Simulation summary

Ta2Fe3Al (P4/mmm, tetragonal) / OFR2 / net magnetic moment: 0.2 μB/atom
Sr2In2O2S3 (C2/m) / MACE-MPA-0 (machine-learned potential) / shear modulus (Hill average): 25.75 GPa / Young's modulus (Hill average): 66.08 GPa / Poisson's ratio (Hill average): 0.283 / longitudinal speed of sound in a polycrystal: 4.323 km/s / transverse speed of sound in a polycrystal: 2.377 km/s / elastic Debye temperature: 283.3 K
W2Ru7Co (P3m1) / BEEF-vdW / net magnetic moment: 0.0 μB/atom
FeCoZn (P63/mmc, hexagonal) / r²SCAN / formation energy: 0.1 eV/atom
PbSn4S2Te3 (I4/mmm, tetragonal) / HSE06 / formation energy: -0.3 eV/atom
CaTiSeO6 (P312) / r²SCAN / formation energy: -2.2 eV/atom
CuNiAl (P3m1, trigonal) / PET-OMat-S (machine-learned potential) / elastic constant C44: 58.23 GPa / Poisson's ratio (Hill average): 0.324 / longitudinal speed of sound in a polycrystal: 5.561 km/s / transverse speed of sound in a polycrystal: 2.841 km/s / elastic Debye temperature: 407.1 K
NbMnAl (P63/mmc, hexagonal), ferromagnetic (0001) planes stacked antiferromagnetically / r²SCAN / density of states within about 0.4 eV of the Fermi level: 1.048 states/eV per atom / largest spin moment on one atom: 3.390 μB / energy relative to the ferromagnetic start: 492.0 meV per Mn atom
CoAgAl6 (P-6m2, hexagonal) / MACE-MPA-0 (machine-learned potential) / formation energy: -0.1 eV/atom
Ti3Co7 (C2/m) / r²SCAN (remark: doubtful: it includes the strain energy of another functional's geometry) / formation energy: -0.1 eV/atom
CoPt (P4/mmm), on the lattice of RuPt / PBEsol+SOC / density of states within about 0.2 eV of the Fermi level: 1.234 states/eV per atom / largest spin moment on one atom: 1.934 μB / largest orbital moment on one atom, in size: 0.110 μB; vs measured: CoPt (P4/mmm): ordered moment 1.7 μB (for Co, on a powder)
SnClI (Pnma, orthorhombic) / rVV10 / bulk modulus: 18 GPa
CaMgV4O10 (Amm2, orthorhombic) / MACE-MPA-0 (machine-learned potential) / volume: 14 Å³/atom
rhombohedral LaGaO3 / WC / mean electron effective mass: 0.53 m_e
TiWMoCo (Imm2, orthorhombic), uniaxially strained by -0.5% along [010] / PBEsol / net magnetic moment: 0.2 μB/atom
Ca8Pd6CuAg (Fmm2, orthorhombic) / r²SCAN / density of states within about 0.4 eV of the Fermi level: 0.345 states/eV per atom
Mg3Cd3S4Se2 (P3m1, trigonal) / HSE06 / volume: 25 Å³/atom
Sn2MnSe3S3 (Cm, monoclinic), (001) plane strained biaxially by +0.5% / PBEsol+DMFT / largest lasting moment of a d shell in the paramagnet: 3.422 μB / largest instantaneous moment of a d shell: 3.628 μB
N (P21, monoclinic), at p = 4 GPa / r2SCAN+D3(BJ) / shear modulus (Hill average): 4.58 GPa / Young's modulus (Hill average): 12.90 GPa / Poisson's ratio (Hill average): 0.408
C14H4S12 (P-1, triclinic), +3% strain along the [010] axis, no transverse cell relaxation / HSE06+D3 / mean distance to the nearest neighbour: 1.432 Å / shortest distance from C to its first shell of neighbours: 1.084 Å / longest distance from C to its first shell of neighbours: 1.349 Å
Pb2ZrO4 (I4/mmm, tetragonal) / vdW-DF (remark: doubtful) / hole mass (harmonic mean over directions): 0.560 m_e
Sn2GeCuSe4 (Pm, monoclinic) / r²SCAN (remark: doubtful: it includes the strain energy of another functional's geometry) / formation energy: -0.3 eV/atom
C16Co2F24Se8 (P-1, triclinic) / rVV10 / bulk modulus: 14 GPa
Mg3Zn3Se5Te (P3m1, trigonal) / HLE16 / theoretical smallest direct gap: 2.013 eV
Sc2VAsO8 (I-4, tetragonal), +2% strain along the [001] axis, no transverse cell relaxation / HSE06 / mean distance to the nearest neighbour: 1.791 Å / shortest distance from Sc to its first shell of neighbours: 2.171 Å / longest distance from Sc to its first shell of neighbours: 2.339 Å
ilmenite NiTiO3, uniaxially strained by -1% along [0001] / HSE06 / volume: 10 Å³/atom; vs measured: unstrained NiTiO3 (R-3): volume 10.11 Å³/atom (diffraction)
ε-FeSi-type NiSi / r²SCAN / lattice constant a: 4.465 Å / density: 6.476 g/cm³ / mean distance to the nearest neighbour: 2.334 Å / shortest distance from Ni to its first shell of neighbours: 2.334 Å / longest distance from Ni to its first shell of neighbours: 2.420 Å; vs measured: NiSi (Pnma): density 5.92 g/cm³
V2MoO8 (Cmm2, orthorhombic) / r²SCAN / volume: 13 Å³/atom; vs measured: volume 13.18 Å³/atom (diffraction)
AgCuCoSn (Pmmm), +4.5% shear strain between [010] and [100] / HSE06 / lowest optical phonon at the zone centre (negative if imaginary): 71.08 cm⁻¹
MgZnHg4Te6 (Cm, monoclinic) / PET-OMat-S+D3(BJ) (machine-learned potential) (remark: without LO-TO splitting) / highest zone-center phonon frequency: 259 cm-1
Mg2Sc6O (Fm-3m, cubic) / r²SCAN / theoretical band gap: 0.0 eV
Si2Te3 (P-31m, trigonal) / r2SCAN+rVV10 / lattice constant a: 6.795 Å / density: 5.146 g/cm³ / mean distance to the nearest neighbour: 2.536 Å; vs measured: Si2Te3 (hexagonal, P-31c): density 4.5 g/cm³